Relaxed structures from a DFT study of interstitial Fe in HfO2 (Pca21)

They can include metastable forms and reference structures, such as a clean host or a free molecule. Learned potentials proposed many of the starting structures, and made any amorphous part.

A periodic cell (FeHf32O64, charge -2), relaxed in DD-RSH-CAM:
97
Lattice="10.4923 0 0 5.2462 -10.0601 0 5.2462 0 -10.1175" pbc="T T T"
Hf 16.056 -8.899 -10.102
Hf 18.564 -6.218 -10.09
Hf 15.901 -3.887 -10.113
Hf 10.627 -3.823 -10.099
Hf 7.959 -1.12 -10.108
Hf 10.941 -8.886 -10.033
Hf 13.238 -6.235 -9.927
O 19.758 -9.874 -8.887
O 14.521 -9.833 -8.94
O 11.914 -0.199 -8.867
O 11.827 -5.221 -8.798
O 17.143 -5.236 -8.842
O 9.249 -4.822 -8.831
O 14.508 -4.821 -8.829
O 6.513 -0.415 -8.77
O 16.434 -7.896 -8.293
O 8.542 -7.169 -8.266
O 5.913 -2.938 -8.275
O 11.198 -2.854 -8.289
O 8.571 -2.169 -8.298
O 13.809 -2.189 -8.293
O 11.092 -7.928 -8.135
O 13.753 -6.949 -7.921
Hf 12.916 -8.801 -7.666
Hf 18.232 -8.906 -7.601
Hf 12.94 -3.875 -7.556
Hf 7.672 -3.844 -7.578
Hf 5.047 -1.194 -7.575
Hf 10.299 -1.176 -7.607
Hf 10.287 -6.182 -7.539
Hf 15.586 -6.176 -7.526
O 14.337 -9.872 -6.4
O 11.722 -0.209 -6.384
O 9.083 -9.892 -6.344
O 6.475 -5.212 -6.276
O 11.7 -5.214 -6.289
O 9.069 -4.842 -6.3
O 14.358 -4.786 -6.262
O 6.457 -0.172 -6.306
O 7.187 -7.917 -5.805
O 9.785 -7.193 -5.756
O 7.152 -2.85 -5.784
O 12.401 -2.875 -5.777
O 9.792 -2.17 -5.797
O 12.421 -7.889 -5.671
O 15.089 -7.173 -5.716
O 4.55 -2.188 -5.736
Hf 10.687 -8.878 -5.053
Hf 15.9 -8.916 -5.134
Hf 8.021 -1.156 -5.102
Hf 13.298 -1.206 -5.081
Hf 8.04 -6.227 -5.037
Hf 13.33 -6.217 -5.029
Hf 5.423 -3.87 -4.995
Hf 10.658 -3.861 -5.029
O 9.276 -9.923 -3.855
O 14.508 -9.891 -3.863
O 11.866 -0.239 -3.879
O 11.924 -5.235 -3.774
O 9.303 -4.887 -3.779
O 6.654 -0.207 -3.798
O 6.707 -5.231 -3.742
O 14.58 -4.897 -3.733
O 5.928 -7.919 -3.396
O 8.62 -7.273 -3.318
O 11.19 -2.887 -3.255
O 3.322 -2.216 -3.274
O 8.554 -2.217 -3.301
O 11.186 -7.928 -3.193
O 13.838 -7.22 -3.202
O 5.953 -2.867 -3.221
Hf 7.641 -8.931 -2.659
Hf 10.274 -1.198 -2.565
Hf 12.967 -8.919 -2.549
Hf 10.292 -6.236 -2.499
Hf 7.702 -3.872 -2.46
Hf 12.94 -3.881 -2.495
Hf 5.054 -1.189 -2.529
Hf 5.138 -6.293 -2.44
O 9.063 -9.898 -1.371
O 1.161 -0.246 -1.367
O 14.286 -9.959 -1.347
O 9.082 -4.904 -1.254
O 6.471 -0.215 -1.276
O 11.69 -5.273 -1.245
O 6.396 -5.125 -1.231
O 3.809 -4.866 -1.234
O 7.036 -7.659 -1.15
O 9.752 -2.232 -0.756
O 12.456 -7.901 -0.721
O 12.356 -2.884 -0.739
O 7.149 -2.844 -0.69
O 4.505 -2.172 -0.738
O 9.739 -7.27 -0.637
O 4.571 -7.214 -0.643
Fe 8.296 -8.631 -0.085
Hf 8.08 -1.17 -0.008

A periodic cell (FeHf32O64, charge -2, net moment 2 μB), relaxed in DD-RSH-CAM:
97
Lattice="10.4923 0 0 5.2462 -10.0601 0 5.2462 0 -10.1175" pbc="T T T"
Hf 16.049 -8.913 -10.109
Hf 18.544 -6.213 -10.092
Hf 13.199 -6.075 -10.082
Hf 15.912 -3.863 -10.111
Hf 10.598 -3.803 -10.093
Hf 7.987 -1.11 -10.084
Hf 10.922 -8.847 -9.984
Fe 13.559 -8.491 -10.025
O 14.606 -9.957 -8.889
O 19.781 -9.884 -8.877
O 11.952 -0.198 -8.866
O 11.825 -5.237 -8.802
O 17.121 -5.245 -8.847
O 9.241 -4.832 -8.834
O 14.477 -4.814 -8.848
O 6.538 -0.424 -8.73
O 16.467 -7.911 -8.307
O 8.538 -7.17 -8.267
O 5.905 -2.948 -8.266
O 11.201 -2.872 -8.301
O 8.575 -2.217 -8.302
O 13.807 -2.19 -8.289
O 13.834 -7.152 -8.213
O 11.058 -7.971 -8.046
Hf 12.863 -8.899 -7.577
Hf 18.24 -8.909 -7.602
Hf 15.554 -6.221 -7.588
Hf 7.666 -3.869 -7.573
Hf 12.935 -3.874 -7.556
Hf 5.039 -1.208 -7.566
Hf 10.316 -1.212 -7.582
Hf 10.28 -6.191 -7.533
O 14.322 -9.922 -6.37
O 11.72 -0.222 -6.373
O 9.081 -9.906 -6.327
O 6.444 -5.243 -6.288
O 11.695 -5.221 -6.289
O 9.06 -4.857 -6.307
O 14.325 -4.856 -6.298
O 6.436 -0.202 -6.269
O 7.18 -7.928 -5.814
O 15.032 -7.223 -5.801
O 7.15 -2.878 -5.772
O 12.395 -2.877 -5.778
O 9.78 -2.197 -5.778
O 12.418 -7.891 -5.674
O 9.776 -7.189 -5.743
O 4.525 -2.222 -5.747
Hf 15.892 -8.927 -5.152
Hf 8.02 -1.183 -5.072
Hf 13.293 -1.21 -5.065
Hf 10.668 -8.871 -5.042
Hf 8.024 -6.233 -5.045
Hf 13.331 -6.224 -4.994
Hf 5.41 -3.898 -5.008
Hf 10.656 -3.873 -5.019
O 14.518 -9.892 -3.854
O 11.87 -0.235 -3.857
O 9.275 -9.916 -3.831
O 11.93 -5.226 -3.768
O 9.296 -4.88 -3.791
O 6.652 -0.2 -3.789
O 6.71 -5.225 -3.74
O 14.584 -4.904 -3.747
O 5.929 -7.913 -3.457
O 8.632 -7.266 -3.332
O 3.325 -2.205 -3.263
O 8.572 -2.19 -3.281
O 11.203 -7.908 -3.216
O 13.872 -7.223 -3.185
O 11.195 -2.882 -3.244
O 5.954 -2.844 -3.249
Hf 7.638 -8.899 -2.646
Hf 12.97 -8.92 -2.547
Hf 10.299 -6.229 -2.508
Hf 12.953 -3.876 -2.487
Hf 7.69 -3.828 -2.497
Hf 5.061 -1.169 -2.526
Hf 10.306 -1.174 -2.542
Hf 5.191 -6.341 -2.396
O 14.283 -9.955 -1.35
O 9.103 -9.814 -1.318
O 6.949 -7.53 -1.264
O 11.694 -5.241 -1.251
O 9.089 -4.834 -1.291
O 1.189 -0.198 -1.328
O 6.479 -0.216 -1.281
O 6.396 -5.064 -1.232
O 3.815 -4.867 -1.233
O 12.455 -7.892 -0.74
O 9.762 -7.206 -0.689
O 1.883 -2.865 -0.723
O 7.147 -2.825 -0.7
O 4.497 -2.153 -0.749
O 9.78 -2.202 -0.735
O 4.565 -7.2 -0.596
Hf 8.08 -1.162 -0.009

A periodic cell (FeHf32O64, charge +2, net moment 4 μB), relaxed in DD-RSH-CAM with forces of up to 0.19 eV/Å left:
97
Lattice="10.4923 0 0 5.2462 -10.0601 0 5.2462 0 -10.1175" pbc="T T T"
Hf 10.643 -8.877 -10.086
Hf 16.238 -8.895 -10.092
Hf 8.059 -1.315 -10.092
Hf 13.359 -1.221 -10.111
Fe 13.688 -8.654 -9.9
O 14.837 -10.002 -8.968
O 12.261 -9.948 -8.969
O 11.896 -5.187 -8.853
O 17.149 -5.185 -8.853
O 14.521 -4.874 -8.865
O 9.279 -4.837 -8.855
O 12.157 -0.093 -8.856
O 19.973 -9.985 -8.832
O 13.783 -7.293 -8.414
O 8.598 -7.224 -8.373
O 6.019 -2.763 -8.417
O 11.231 -2.824 -8.366
O 11.178 -7.844 -8.267
O 16.522 -7.848 -8.323
O 8.6 -2.215 -8.327
O 13.85 -2.241 -8.318
Hf 10.282 -6.197 -7.574
Hf 15.564 -6.22 -7.606
Hf 7.687 -3.867 -7.581
Hf 12.917 -3.862 -7.559
Hf 10.341 -1.217 -7.563
Hf 18.256 -8.837 -7.499
Hf 5.034 -1.273 -7.491
Hf 12.851 -8.762 -7.305
O 9.017 -9.94 -6.283
O 14.26 -9.931 -6.35
O 6.408 -5.235 -6.329
O 11.668 -5.226 -6.314
O 9.028 -4.865 -6.314
O 14.305 -4.875 -6.332
O 11.653 -0.171 -6.342
O 6.375 -0.138 -6.345
O 14.873 -7.303 -5.928
O 17.575 -7.88 -5.77
O 9.683 -7.263 -5.838
O 12.335 -2.864 -5.816
O 7.069 -2.836 -5.845
O 4.457 -2.236 -5.778
O 9.722 -2.218 -5.806
O 12.276 -7.845 -5.632
Hf 15.841 -8.9 -5.094
Hf 7.998 -1.218 -5.055
Hf 10.548 -8.897 -4.994
Hf 8.007 -6.215 -5.037
Hf 13.264 -6.162 -5.014
Hf 5.388 -3.889 -5.04
Hf 10.611 -3.877 -5.036
Hf 13.217 -1.227 -5.04
O 9.202 -9.908 -3.782
O 14.485 -9.891 -3.817
O 6.636 -5.21 -3.796
O 11.865 -5.237 -3.782
O 9.256 -4.886 -3.789
O 14.504 -4.871 -3.799
O 6.606 -0.205 -3.828
O 11.834 -0.213 -3.834
O 5.922 -7.884 -3.33
O 8.577 -7.249 -3.284
O 13.836 -7.222 -3.289
O 11.192 -2.859 -3.283
O 5.947 -2.848 -3.279
O 3.317 -2.205 -3.272
O 8.571 -2.187 -3.295
O 11.156 -7.94 -3.2
Hf 7.619 -8.924 -2.634
Hf 12.96 -8.918 -2.586
Hf 10.309 -6.25 -2.51
Hf 5.066 -6.23 -2.513
Hf 12.921 -3.877 -2.541
Hf 7.681 -3.833 -2.547
Hf 5.052 -1.186 -2.533
Hf 10.314 -1.173 -2.53
O 8.97 -9.903 -1.295
O 14.316 -9.874 -1.262
O 6.45 -5.175 -1.278
O 11.683 -5.24 -1.261
O 3.828 -4.846 -1.28
O 9.087 -4.839 -1.291
O 6.501 -0.231 -1.289
O 1.158 -0.147 -1.28
O 7.111 -7.758 -0.854
O 12.499 -7.846 -0.812
O 12.389 -2.892 -0.774
O 4.532 -2.194 -0.774
O 9.792 -2.208 -0.777
O 9.764 -7.268 -0.661
O 4.562 -7.184 -0.725
O 7.173 -2.87 -0.734
Hf 13.305 -6.169 -0.004
Hf 7.994 -6.021 -0.038
Hf 10.67 -3.866 -0.013
Hf 5.407 -3.838 -0.006

A periodic cell (FeHf32O64, charge +3, atomic moments summing to 1 μB), relaxed in r2SCAN:
97
Lattice="10.4923 0 0 5.2462 -10.0601 0 5.2462 0 -10.1175" pbc="T T T"
Hf 13.303 -6.202 -10.107
O 11.894 -5.19 -8.865
O 9.248 -4.841 -8.883
O 14.52 -4.814 -8.869
O 6.71 -0.157 -8.865
O 11.859 -0.22 -8.874
O 14.534 -9.851 -8.84
O 19.908 -9.81 -8.805
O 17.17 -5.253 -8.845
O 16.323 -7.806 -8.417
O 5.963 -2.899 -8.356
O 8.564 -2.209 -8.37
O 11.153 -7.797 -8.347
O 13.75 -7.162 -8.305
O 11.17 -2.865 -8.312
O 13.814 -2.151 -8.338
O 8.624 -7.327 -8.202
Hf 15.522 -6.142 -7.592
Hf 10.354 -5.991 -7.624
Hf 7.681 -3.86 -7.607
Hf 12.934 -3.821 -7.596
Hf 5.063 -1.309 -7.599
Hf 10.224 -1.211 -7.573
Hf 12.951 -8.866 -7.547
Hf 17.801 -8.859 -7.543
Fe 9.843 -8.65 -7.359
O 11.195 -9.803 -6.525
O 8.732 -9.902 -6.436
O 14.026 -10.027 -6.298
O 6.434 -5.166 -6.321
O 11.702 -5.181 -6.317
O 9.073 -4.87 -6.334
O 14.314 -4.801 -6.322
O 11.39 -0.055 -6.311
O 9.821 -7.33 -5.977
O 14.996 -7.219 -5.853
O 7.09 -2.74 -5.891
O 17.552 -7.809 -5.767
O 12.387 -2.801 -5.825
O 9.767 -2.241 -5.77
O 4.531 -2.149 -5.804
O 12.425 -7.836 -5.711
Hf 8.01 -6.183 -5.071
Hf 5.407 -3.836 -5.06
Hf 13.322 -6.186 -5.047
Hf 10.7 -3.851 -5.021
Hf 13.27 -1.19 -5.028
Hf 15.834 -8.799 -4.926
Hf 8.104 -1.316 -4.908
Hf 10.724 -8.735 -4.776
O 6.729 -0.132 -3.869
O 9.337 -9.919 -3.819
O 6.692 -5.23 -3.802
O 11.94 -5.222 -3.78
O 9.292 -4.855 -3.807
O 14.575 -4.845 -3.783
O 11.965 -0.155 -3.802
O 14.595 -9.936 -3.727
O 8.75 -7.306 -3.44
O 13.936 -7.265 -3.307
O 11.261 -2.857 -3.266
O 6.049 -2.819 -3.32
O 3.385 -2.209 -3.292
O 6.038 -7.858 -3.204
O 8.662 -2.231 -3.175
O 11.329 -7.833 -3.092
Hf 7.767 -8.883 -2.553
Hf 13.044 -8.897 -2.479
Hf 5.097 -6.191 -2.501
Hf 10.341 -6.151 -2.495
Hf 7.714 -3.894 -2.507
Hf 12.992 -3.862 -2.514
Hf 5.108 -1.205 -2.54
Hf 10.401 -1.216 -2.478
O 9.122 -9.873 -1.286
O 6.479 -5.2 -1.264
O 11.75 -5.247 -1.252
O 3.849 -4.869 -1.262
O 9.114 -4.841 -1.274
O 1.282 -0.196 -1.293
O 6.506 -0.211 -1.315
O 14.39 -9.884 -1.212
O 9.764 -7.212 -0.772
O 1.924 -2.847 -0.751
O 4.549 -2.179 -0.774
O 7.189 -7.873 -0.746
O 12.45 -7.937 -0.668
O 4.541 -7.221 -0.729
O 7.169 -2.847 -0.729
O 9.811 -2.168 -0.681
Hf 5.484 -8.906 -0.103
Hf 10.642 -8.909 -0.062
Hf 13.286 -6.234 -0.007
Hf 10.693 -3.869 -0.018
Hf 5.416 -3.827 -0.013
Hf 2.807 -1.16 -0.001
Hf 8.03 -1.192 -0.006
